Calculated properties

[HSE06+D3] monoclinic LiYCl₄ (space group C2/m): cell parameter a = 13.70 Å, unit cell dimension b = 3.912 Å, cell parameter along the c axis = 6.602 Å, ρ = 2.550 g/cc, mean NN distance = 2.610 Å, β (conventional cell) = 119.0 deg
[r2SCAN+D3(BJ)-ATM] rhombohedral CsIrTe₂ (space group R3̄m), +2.25% [0001] uniaxial strain: energy relative to the unstrained structure = 2.440 meV atom⁻¹, σ (uniaxial, tension positive) = 1.135 GPa
[HSE06] monoclinic MgGa₄O₇ (space group C2/c), 3 GPa: calculated bandgap = 4.62 eV
[vdW-DF-C09] orthorhombic TaGeSi (space group Fdd2): average DOS within approximately ±0.2 eV of the Fermi level = 0.276 states/eV per atom
[HSE06] trigonal In₂AlN₂Sb (space group P3m1): calculated bandgap = 0.00 eV
[rev-vdW-DF2] monoclinic Sr₄PbTe₄Se (space group Cm) (remark: doubtful: it includes the strain energy of another functional's geometry): formation energy referenced to the I4/m phases of Sr₄PbSe₅ and Sr₄PbTe₅ = 11.57 meV atom⁻¹
[r2SCAN] cubic CaAl₂La (space group Fm3̄m) (remark: without LO-TO splitting): highest Γ-point phonon frequency = 221 1/cm
[PET-OMat-S (machine-learned potential)] chalcopyrite CuAlS₂: V/N = 18.7 Å³ per atom; vs lab value: volume = 18.57 Å³/atom (diffraction)
[vdW-DF2] orthorhombic RbKPdBr₄ (space group Pmmm), 6 GPa: lowest ω_opt(Γ) (< 0 if imaginary) = 73.95 1/cm
[LDA] tetragonal ZrO₂: calculated minimum direct band gap = 4.051 eV; vs lab value: ZrO2 (tetragonal, P42/nmc): smallest direct gap = 5.87 eV (film, nanostructure, 5 nm layers in Al2O3 nanolaminate, Al2O3 absorption subtracted, optical transmission and reflection)
[r2SCAN+rVV10] TiCo2In (space group Fm-3m) (remark: doubtful): net spin moment = 0.29 μ_B/atom
[r2SCAN+D4] tetragonal In₂GaAlP₄ (space group I4̄): ⟨ε_∞⟩ = 8.897, directionally averaged long-wavelength refractive index = 2.983
[r2SCAN] tetragonal TiTaWPt (space group P4mm): V/N = 16.2 Å³ per atom
[PBEsol] rhombohedral Ba₂AgP (space group R3̄m): effective mass of electrons = 0.28 mₑ
[PBEsol] Ca2Rh3Cu (space group R-3m): average DOS within approximately ±0.2 eV of the Fermi level = 0.977 states/eV per atom, G_H = 49.10 GPa, aggregate Young's modulus Y (VRH) = 130.2 GPa, elastic tensor component C11 = 206.7 GPa, elastic tensor component C12 = 115.1 GPa, elastic tensor component C13 = 73.25 GPa
[r2SCAN] tetragonal Ba₃AlO₄F (space group I4/mcm): V/N = 16.7 Å³ per atom
[r2SCAN50] rhombohedral BiCrF₆ (space group R3̄): calculated bandgap = 9.66 eV
[HSE06+D3(BJ)] trigonal ZrTiSnS₆ (space group P3m1): V/N = 20.4 Å³ per atom
[HSE06+BSE] trigonal AlSiO₃ (space group P3̄1m): E_b (lowest direct exciton) = 1.538 eV, E_X (lowest bright state) = 5.662 eV, refractive index at λ = 589 nm from the Bethe–Salpeter equation = 1.770
[PBEsol] orthorhombic GdNi₄Sn (space group Cmmm): formation enthalpy = -0.41 eV atom⁻¹
[HSE06] orthorhombic HfTa₂C₂ (space group Immm): formation enthalpy = -0.82 eV atom⁻¹
[rMGGAC] tetragonal KCsMg₂As₂ (space group P4mm): effective mass of electrons = 0.25 mₑ
[GAM] Rb4SSe (space group P4/mmm), +1% biaxial strain in the (001) plane, other dimensions held: direction-averaged in-plane stress σ_ip (positive for tension) = 0.345 GPa
[BLYP] rhombohedral Cu₃Se₂ (space group R32): average DOS within approximately ±0.2 eV of the Fermi level = 0.875 states/eV per atom
[PBEsol] tetragonal CdHg₄SSe₄ (space group I4̄m2) (remark: without LO-TO splitting): highest Γ-point phonon frequency = 232 1/cm
[HSE06] tetragonal SrZnO₂ (space group P4/mmm) (remark: doubtful: it includes the strain energy of another functional's geometry): formation enthalpy = -1.98 eV atom⁻¹
[PBEsol] trigonal Ta₂NbV₂N₅ (space group P3m1) (remark: without LO-TO splitting): highest Γ-point phonon frequency = 646 1/cm
[LDA] monoclinic BaHBrCl (space group Pm), 2 GPa: V/N = 23.5 Å³ per atom
[rVV10] 3R-NbS₂: V/N = 20.0 Å³ per atom
[HSE06] trigonal In₃N₂P (space group P3m1), +1% [112̄0] uniaxial strain: average DOS within approximately ±0.4 eV of the Fermi level = 0.048 states/eV per atom, energy relative to the unstrained structure = 0.629 meV atom⁻¹, σ (uniaxial, tension positive) = 1.165 GPa
[r2SCAN] rhombohedral RbAg₂RhF₆ (space group R3̄), ε_biax = -0.8% in the (112̄0) plane: cell parameter along the c axis = 14.40 Å, ρ = 5.252 g/cc, mean NN distance = 2.128 Å, minimum distance from Ag to its nearest neighbors = 2.329 Å, first-shell Ag bond distance (max.) = 2.341 Å, ε_⊥ (normal to the (112̄0) plane) = 0.863 %
[CAM-B3LYP+SOC] monoclinic LaSc₅O₉ (space group Cm), ε = -2.4% along [010], all other strain components zero: calculated minimum direct band gap = 8.116 eV